* MgCdZnO$_{3}$ in #156, -0.75% uniaxial strain along [1-100]: mBJ calculated minimum direct band gap 2.220 eV
* lanthanum oxytelluride in #164: DFT-HSE06 calculated band-gap energy 2.02 eV
* Hg$_{3}$As$_{2}$BrCl in #1: HSE06+D3 frequency of the highest optical mode at Γ in the computed cell 271.2 cm-1, alloy formation enthalpy from the P$\bar{1}$ parent compounds Hg$_{3}$As$_{2}$Cl$_{2}$ and Hg$_{3}$As$_{2}$Br$_{2}$ 1.330 meV/atom
* Mg$_{3}$La$_{3}$AlGa$_{2}$Si$_{3}$ in #5: PET-OMat-S (machine-learned potential) (remark: without LO-TO splitting) highest Γ-point phonon frequency 329 cm-1
* LiVOsPb in F-43m: DFT-PBEsol (remark: without LO-TO splitting) highest Γ-point phonon frequency 395 cm-1
* Mg$_{2}$Zn$_{2}$SnWO$_{8}$ in #12: HSE12 (remark: doubtful) calculated minimum direct band gap 1.745 eV
* InAu$_{2}$Bi in #6, at 8 GPa: TM density of states within about 0.2 eV of the Fermi energy 0.360 states/eV per atom, average band velocity magnitude at E$_{F}$ 10.08 10⁵ m/s
* CdCN2 in R-3m, +2.4% shear strain between [11-20] and [1-100]: DFT-PBEsol ε(0) 11.8
* CeIrPt in Imma: DFT-r2SCAN ΔH$_{f}$ -0.94 eV atom⁻¹
* Y2SnS in R-3m: WC ΔH$_{f}$ -1.44 eV atom⁻¹
* AlB2-type chromium diboride in #191, +2.25% shear strain between [1-100] and [11-20]: LAK density of states within about 0.2 eV of the Fermi energy 0.304 states/eV per atom, average band velocity magnitude at E$_{F}$ 4.305 10⁵ m/s, spin polarization ratio near the Fermi energy 55.54 %, maximum atom-resolved spin moment 2.317 Bohr magnetons, E(ε) − E(0) 3.446 meV/atom, shearing stress 6.041 GPa [experiment: CrB2 (P6/mmm): ordered moment = 0.5 μB (for Cr, in a cycloidal order, by neutron scattering, on a very thin sample)]
* ordered Ba$_{0.5}$Ca$_{0.5}$S in #166: DFT-PBEsol Voigt–Reuss–Hill shear modulus 30.91 GPa, isotropic Young's modulus in the Voigt–Reuss–Hill (VRH) scheme 77.52 GPa, C$_{11}$ 87.97 GPa, C$_{12}$ 29.83 GPa, C$_{13}$ 37.10 GPa